With LDA+SOC, we obtain for O (space group #67) a computed min. direct gap of 1.252 eV.

Calculations on MoCaO4 (space group #14) with GGA-PBEsol yield a computed min. direct gap of 4.510 eV. In experiments on MoCaO4 (tetragonal scheelite, I41/a), the band gap is 3.79 eV (powder, UV-vis diffuse reflectance).